Computed values

Task: estimate the GGA-PBE result for CuPt-ordered In₀.₅Ga₀.₅Sb (-2.25% (0001) biaxial strain, out-of-plane dimension fixed) (remark: without LO-TO splitting).
Answer: top zone-centre optical mode 205 cm⁻¹

Q: What does SCAN give for sinoite (Si₂N₂O) (ε_[100] = +1%, uniaxial)?
A: The electron band mass is 0.45 m0.

Task: estimate the GGA-PBE result for ordered Ge₀.₅Si₀.₅O₂ in P2₁ (remark: doubtful).
Answer: hole effective mass (harmonic mean over directions) 2.916 m0

Task: estimate the PET-MAD-S 1.6 (machine-learned potential) result for ordered Sn₀.₂₅Ge₀.₇₅Te in C2/m.
Answer: bulk modulus 42 GPa
In the lab, Sn0.25Ge0.75Te (alloy, R3m) shows a bulk modulus of 34 GPa (resonant ultrasound spectroscopy at room temperature).

Q: What does r²SCAN give for ordered TiPtSi₀.₅Ge₀.₅ in P-4m2 (ε_[100] = -3.6%, uniaxial)?
A: The E_strain is 13.70 meV atom⁻¹ and the uniaxial tensile stress (negative in compression) is -6.847 GPa.

Q: What does LDA give for ordered Zr₀.₅Hf₀.₅O₂ in Pmmn?
A: The electron band mass is 0.84 m0.

Task: estimate the r2SCAN+D3(BJ) result for rock-salt RbBr in Fm-3m (-2% uniaxial strain along [001]).
Answer: electron band mass 0.38 m0

Task: estimate the GGA-PBEsol result for BaAl2HfO6 in P4/mmm.
Answer: hole effective mass (harmonic mean over directions) 2.046 m0

Q: What does r²SCAN give for ZrS in P63/mmc?
A: The mean density of states in a window of roughly ±0.2 eV centred on E_F is 0.392 states/eV per atom.

Q: What does rigid-ion Morse (force field) give for MgZnO2 in P-6m2 (+1.6% uniaxial strain along [0001])?
A: The average volume per atom is 11.1 Å^3/atom.

Task: estimate the r²SCAN result for SnSi₁₁ in C222 ((001) in-plane biaxial strain of -0.75%).
Answer: theoretical bandgap energy 0.00 eV

Task: estimate the HSE result for a 2D form of ordered WS₁.₅Se₀.₅ (remark: doubtful).
Answer: ionisation energy 6.15 eV

Q: What does GGA-PBE give for Bi2FeAlO6 in P4/mmm?
A: The mean density of states in a window of roughly ±0.2 eV centred on E_F is 0.324 states/eV per atom, the spin polarization around the Fermi energy is -57.70 % and the largest single-site spin moment (m_max) is 2.288 μ_B.

Task: estimate the GGA-PBE result for Fe₅Mn₃ in Cmmm (remark: doubtful).
Answer: magnetic moment per atom 1.60 μB per atom

Task: estimate the GGA-PBE result for BaSrAl₇Ge in P4mm ((001) in-plane biaxial strain of +1%).
Answer: cell length a 4.617 angstrom, unit-cell edge length c 10.93 angstrom, ρ_calc 3.466 g/cm3, mean nearest-neighbour distance 2.837 angstrom, shortest Sr nearest-neighbour distance 3.504 angstrom and distance from strontium to the furthest atom in its first coordination sphere 3.539 angstrom

Task: estimate the SCAN result for CaAu2Si2 in I4/mmm.
Answer: mean density of states in a window of roughly ±0.2 eV centred on E_F 0.278 states/eV per atom

Task: estimate the PBE+D3(BJ) result for ordered In₀.₅Ga₀.₅S in P-6m2 (ε_[0001] = -3%, uniaxial).
Answer: average volume per atom 23.3 Å^3/atom

Q: What does LDA give for Au8S in Immm (started as Immm)?
A: The theoretical bandgap energy is 0.00 eV.

Task: estimate the GGA-PBE result for TiSiO4 in Cmmm (+2.4% uniaxial strain along [100]) (remark: doubtful).
Answer: average ε_∞ 5.782

Task: estimate the rSCAN result for RuNiGe2 in P21/m (-1.2% biaxial strain in the (001) plane).
Answer: theoretical bandgap energy 0.00 eV

Q: What does HSEsol give for ordered In₀.₈Al₀.₂As₀.₆Sb₀.₄ in Cm (remark: doubtful: the step to a band edge, which was taken from another method's bands, may not hold here)?
A: The theoretical bandgap energy is 0.00 eV.

Q: What does LDA give for Sn2SiS4 in P21/c (+1.5% uniaxial strain along [010])?
A: The theoretical lowest direct band-gap energy E_dir is 1.875 eV.
In the lab, unstrained Sn2SiS4 (monoclinic, P21/c) shows a band gap of 2.0 eV.

Task: estimate the PET-OMat-S (machine-learned potential) result for Pb₂GaBiO₆ in P4/mmm (remark: without LO-TO splitting).
Answer: top zone-centre optical mode 683 cm⁻¹

Q: What does HSE06@PBE give for ordered Ga₀.₅Al₀.₅As₀.₅Sb₀.₅ in R3m ((0001) in-plane biaxial strain of +0.8%)?
A: The theoretical bandgap energy is 0.80 eV.